Simulation summary

SnSi3C4 (P3m1, trigonal), +2.25% isotropic strain within the (0001) plane
functional: DFT (PBE)
theoretical minimum direct energy gap: 2.643 eV

FeVSb (F-43m, cubic)
functional: DFT (r2SCAN)
remark: doubtful: a missing or small moment may come from starting with too little spin, or none
D_calc: 7.970 g/cm³
nearest-neighbor distance averaged over all atoms: 2.491 Å
unit-cell edge length a: 5.754 Å
lab value: a = 5.83 Å (half-Heusler)

GaInSb2 (P3m1, trigonal), +1.5% [11-20]/[1-100] shear strain
functional: DFT (LDA)
lowest zone-centre optic mode frequency (negative when imaginary): 31.27 cm-1

AgBeSb (P63mc)
functional: DFT (PBEsol)
N(E) within ~0.2 eV of EF: 0.104 states/eV per atom
Voigt–Reuss–Hill shear modulus: 23.15 GPa
aggregate Young's modulus Y (VRH): 61.38 GPa
single-crystal elastic constant C11: 100.8 GPa
single-crystal elastic constant C12: 55.22 GPa
single-crystal elastic constant C13: 29.03 GPa

Ni2Nb8SiSb (P422, tetragonal)
functional: DFT (PBE)
theoretical band gap: 0.0 eV

LiNaO8Cl2 (Amm2, orthorhombic)
functional: DFT (PBE)
remark: doubtful
unit-cell edge length a: 6.984 Å
unit-cell edge length c: 6.921 Å
distance from lithium to the furthest atom in its first coordination sphere: 2.427 Å

WTi2VS8 (Cmm2), +1.2% biaxial strain in the (001) plane
functional: DFT (LDA)
N(E) within ~0.4 eV of EF: 0.620 states/eV per atom
strain energy: 3.558 meV per atom
average in-plane normal stress (+ tensile, − compressive): 2.588 GPa

TiOs (Pm-3m), on the lattice of HfOs
functional: DFT (PBE)
N(E) within ~0.2 eV of EF: 0.221 states/eV per atom

hcp Co (P63/mmc), +3.6% biaxial strain in the (0001) plane
functional: DFT (LDA)
remark: doubtful
average electron speed at the Fermi level: 3.225 10⁵ m/s

MoNb5N6 (Amm2, orthorhombic), +2% uniaxial deformation along [010]
functional: PET-OMAD-S (machine-learned potential)
strain energy: 4.869 meV per atom
stress along the uniaxial loading direction (positive for tension): 7.365 GPa

CsNiP3O9 (R3)
functional: DFT (PBE)
maximum local spin moment: 1.651 Bohr magnetons

Cu3Mg2O5 (I-4m2, tetragonal)
functional: DFT (PBEsol)
N(E) within ~0.2 eV of EF: 0.751 states/eV per atom
degree of spin polarisation around EF: -24.76 %
maximum local spin moment: 0.286 Bohr magnetons

HfZr3O8 (I-42m), +0.5% uniaxial strain along [001]
functional: SevenNet-0+D3(BJ) (machine-learned potential)
strain energy: 0.190 meV per atom
stress along the uniaxial loading direction (positive for tension): 1.080 GPa

NiTm4Mg (F-43m, cubic)
functional: DFT (PBE)
unit-cell edge length a: 13.41 Å
lab value: a = 13.429 Å (X-ray diffraction)

ZnNi2Mn (Pmmm, orthorhombic)
functional: PET-OMat-S (machine-learned potential)
formation energy from the elements: -0.2 eV atom⁻¹

Hg3S2Se (P-3m1, trigonal)
functional: PET-OMAD-S (machine-learned potential)
remark: without LO-TO splitting
highest-frequency Γ mode without LO–TO splitting: 215 cm-1

Heusler AlFe2Cr
functional: DFT (PBEsol)
net magnetic moment μ: 0.2 μB per atom
lab value: saturation moment per atom = 0.3952 μB (2 K, SQUID)

NbTaO4 (Pmmm, orthorhombic)
functional: DFT (PBEsol)
atomic volume: 12 A^3/atom

Hf2PbBaO6 (P4/mmm, tetragonal)
functional: DFT (PBEsol)
atomic volume: 14 A^3/atom

ZrTiN2I2 (Pmm2), -2.4% uniaxial strain along [100]
functional: PBE+D3(BJ)
strain energy: 6.256 meV per atom
stress along the uniaxial loading direction (positive for tension): -3.681 GPa

Mg2La (P6_3/mmc, hexagonal)
functional: PET-OMat-S (machine-learned potential)
formation energy from the elements: -0.1 eV atom⁻¹

In2SeS (P-6m2, hexagonal)
functional: DFT (LDA)
remark: doubtful: the gap is so narrow that the bands may be inverted
average electron effective mass: 0.06 mₑ

iron monoboride (Pnma, orthorhombic), (010)-layered antiferromagnetic order
functional: DFT (PBEsol)
D_calc: 7.168 g/cm³
nearest-neighbor distance averaged over all atoms: 1.954 Å
lab value: FeB (Pnma): density = 6.75 g/cm³

AlBi3N4 (P-43m, cubic)
functional: revPBE
remark: without LO-TO splitting
highest-frequency Γ mode without LO–TO splitting: 506 cm-1

Sn6SSe3Te2 (C2/m, monoclinic)
functional: DFT (PBEsol)
atomic volume: 27 A^3/atom

TaNb2C3 (Immm)
functional: DFT (PBE)
theoretical band gap: 0.0 eV

W2Mo (P-3m1), -0.75% biaxial strain in the (0001) plane
functional: PET-MAD-S 1.6 (machine-learned potential)
remark: without LO-TO splitting
highest-frequency Γ mode without LO–TO splitting: 207 cm-1

farringtonite Mg3P2O8 (P2_1/c, monoclinic), +1.5% [100]/[010] shear strain
functional: HSE06@PBE
theoretical minimum direct energy gap: 6.942 eV

vacancy-ordered double perovskite WRb2Cl6 (Fm-3m, cubic)
functional: DFT (r2SCAN)
N(E) within ~0.2 eV of EF: 1.253 states/eV per atom
Voigt–Reuss–Hill shear modulus: 7.82 GPa
aggregate Young's modulus Y (VRH): 20.09 GPa
single-crystal elastic constant C11: 22.43 GPa
single-crystal elastic constant C12: 11.99 GPa
single-crystal elastic constant C44: 10.27 GPa

bismuth indate (R32, rhombohedral)
functional: DFT (PBEsol)
D_calc: 8.438 g/cm³
nearest-neighbor distance averaged over all atoms: 2.225 Å
unit-cell edge length a: 5.792 Å
unit-cell edge length c: 15.11 Å
⟨dNN⟩ (Bi site, 6-fold coordination): 2.383 Å

SiGe2N4 (R3m, rhombohedral)
functional: DFT (PBEsol)
theoretical minimum direct energy gap: 1.798 eV

BaP2 (P6/mmm, hexagonal)
functional: DFT (PBE)
formation energy from the elements: -0.7 eV atom⁻¹